Calculated properties

* ZnTe (zinc telluride) [R3m, rhombohedral]: PBE0-1/3 theoretical band gap 3.44 eV; vs measured: ZnTe (F-43m): band gap = 2.39 eV (2 K)
* Ir<sub>3</sub>Ag<sub>4</sub>Cu [P2/m, monoclinic], at the lattice parameters of Co<sub>3</sub>Ag<sub>4</sub>Cu: r2SCAN density of states within about 0.2 eV of the Fermi level 0.948 states/eV per atom